Simulation summary

| formula | symmetry | system | method | remark | result | expt. |
|---|---|---|---|---|---|---|
| TiVC | I4<sub>1</sub>md | - | HSE | - | atomic volume 11.7 Å3/atom | - |
| Co<sub>2</sub>Sn<sub>2</sub>Si | P-3m1 | - | r²SCAN | doubtful: two programs disagree under PBEsol | ħω_p,c 3.776 eV; ρλ product along [001] 17.82 10⁻¹⁶ Ω m² | - |
| Mo<sub>2</sub>RhAl | Pmmm | - | DFT-LDA | - | atomic volume 14.3 Å3/atom | - |
| NaLiZnSiSe4 | Pc | - | GGA-PBEsol | without LO-TO splitting | highest Γ-point phonon frequency 428 cm⁻¹ | - |
| ScZnIn2 | P4/mmm | - | GGA-PBEsol | - | density of electronic states g(E) within roughly 0.2 eV on either side of the Fermi level 0.329 states/eV per atom; mean magnitude of the group velocity on the Fermi surface 7.730 10⁵ m/s; shear modulus (VRH average) 47.59 GPa; isotropic Young's modulus in the Voigt–Reuss–Hill (VRH) scheme 118.2 GPa; C11 133.0 GPa; C12 47.48 GPa | - |
| silver(II) triflate | P-1 | - | HSE06+D3(BJ) | - | calculated bandgap 0.00 eV | - |
| Ti3Zn2In | Cmmm | - | WC | - | density of electronic states g(E) within roughly 0.2 eV on either side of the Fermi level 1.091 states/eV per atom; spin polarization around the Fermi energy -2.16 %; maximum local spin moment 0.114 μ_B | - |
| SrMgZn<sub>5</sub> | I-4m2 | - | r²SCAN | - | formation enthalpy -0.17 eV per atom | - |
| W<sub>3</sub>TiC<sub>4</sub> | Pmm2 | - | HISS+SOC | - | density of electronic states g(E) within roughly 0.2 eV on either side of the Fermi level 0.290 states/eV per atom | - |
| galena (lead sulfide) | - | - | HSEsol | - | calculated bandgap 0.70 eV | band gap = 0.41 eV (bulk) |
| BaIrTe | P-6m2 | - | GGA-PBEsol | - | lowest q = 0 optical phonon frequency ν<sub>opt</sub> (minus sign if imaginary) 53.94 cm⁻¹ | - |
| LiLaTe<sub>2</sub> | R-3m | - | r²SCAN | without LO-TO splitting | highest Γ-point phonon frequency 196 cm⁻¹ | - |
| Mg<sub>2</sub>CoSn | P6<sub>3</sub>/mmc | uniaxially strained by +2% along [11-20] | SevenNet-0 (machine-learned potential) | without LO-TO splitting | highest Γ-point phonon frequency 289 cm⁻¹ | - |
| silver indium selenide | R-3m | - | r2SCAN+D3(BJ) | - | atomic volume 22.1 Å3/atom | AgInSe2 (I-42d): volume = 27.00 Å³/atom (diffraction) |
| ordered Cd<sub>0.5</sub>Zn<sub>0.5</sub>Te | Pmm2 | +2% (001) biaxial strain, out-of-plane dimension fixed | GGA-PBEsol | without LO-TO splitting | highest Γ-point phonon frequency 178 cm⁻¹ | - |
| ZnRhF<sub>6</sub> | R-3 | - | PET-OMat-S (machine-learned potential) | - | lowest q = 0 optical phonon frequency ν<sub>opt</sub> (minus sign if imaginary) 116.2 cm⁻¹ | - |
| KLiSnS<sub>2</sub> | C2/m | - | DFT-LDA | - | effective mass of electrons 0.32 mₑ | - |
| Sn<sub>3</sub>O<sub>2</sub>I<sub>2</sub> | C2/m | - | rVV10 | - | effective mass of electrons 0.25 mₑ | - |
| Cs2PbZn2Te4 | C2/m | - | GGA-PBEsol | - | formation enthalpy -0.66 eV per atom | - |
| CuMg<sub>2</sub>AlTe<sub>4</sub> | I-42m | - | GGA-PBEsol | - | calculated bandgap 1.43 eV | - |
| SrCaBi4O8 | Cm | +2.4% biaxial strain in the (100) plane | HSE06+D3(BJ) | - | calculated direct band gap 3.828 eV | - |
| Pd<sub>3</sub>Co<sub>2</sub>CuIn<sub>6</sub> | R-3 | - | r²SCAN | - | atomic volume 18.9 Å3/atom | - |
| Sr2CaMg3 | P4/mmm | - | revTPSS | - | density of electronic states g(E) within roughly 0.2 eV on either side of the Fermi level 0.886 states/eV per atom | - |
| ordered Ba<sub>0.375</sub>Sr<sub>0.625</sub>Si<sub>2</sub> | Pm | - | GGA-PBEsol | - | m<sub>h</sub>* (harmonic average over directions) 0.435 mₑ; shear modulus (VRH average) 19.29 GPa; isotropic Young's modulus in the Voigt–Reuss–Hill (VRH) scheme 48.80 GPa; maximum zone-centre phonon frequency ω<sub>max</sub> of the modelled cell 487.6 cm⁻¹; excess enthalpy over a mechanical mixture of Pnma BaSi<sub>2</sub> and Pnma SrSi<sub>2</sub> 26.66 meV per atom; Hill-averaged Poisson ratio 0.265 | - |